Simulation summary

crystal, space group, system, method, result, observed
W3MoS8, Pmm2, "P substituting for S (site 2 of 4), 12.5% P", r²SCAN+D3(BJ), unit cell dimension a 3.188 Å; unit cell dimension b 12.16 Å; c 5.510 Å; average distance from the impurity site to the 3 nearest atoms 2.408 Å; ΔV/V (per-atom volumes) -0.835 %, -
willemite-II Si3N4, I-43d, "neutral N vacancy, 28-atom cell", PBEsol, net spin magnetization integrated over the cell 1 μB; largest local magnetic moment (spin contribution) 0.044 μB, -
carbon, R3̄m, "free-standing 2D crystal, 5 layers thick", revTPSS, work function φ 4.19 eV, "C (graphene, P63/mmc): work function = 4.6 eV (monolayer)"
(112̄0) Se1 Sn1 Te1 surface, P3m1, film thickness 4.1 Å, PBEsol, mean nearest-neighbour (NN) spacing 2.743 Å; separation of the film's two opposite outermost atomic planes 2.188 Å; shortest nearest-neighbor distance 2.679 Å, -
(100) P1 Sn1 Sr1 surface, P4/nmm, film thickness 4.3 Å, r²SCAN, work function φ 3.35 eV, -
As1 Nb3 P5 Ta3, Cm, -, PET-OMat-S (machine-learned potential), bulk modulus B0 191 GPa, -
B2 iron rhodium, Pm3̄m, -, LDA, largest local magnetic moment (spin contribution) 3.043 μB, "ordered moment = 3.1 μB (ordered, for Fe, ferromagnetic phase, approximate)"
Hf1 O8 Si2 Zr1, I4̄, "neutral missing Si atom (v_Si) (site 1 of 2), 24-atom host supercell, chemical potentials taken from the elemental phases", SevenNet-l3i5 (machine-learned potential), E_f 13.73 eV, -
zinc-blende GeC, F-43m, -, PBE, highest Γ-point phonon frequency of the simulation cell 726.9 1/cm, -
potassium tetrafluoroaluminate, I4̄m2, -, SevenNet-l3i5+D3(BJ) (machine-learned potential), E_form -3.34 eV atom⁻¹, -
(112̄0) Cd1 S2 Zn1 surface, R3m, film thickness 6.0 Å, HSE06@PBE, ionization potential 6.71 eV, -
titanium disulfide, P3̄m1, -, LDA, DOS within ~0.4 eV of EF 0.231 states/eV per atom, -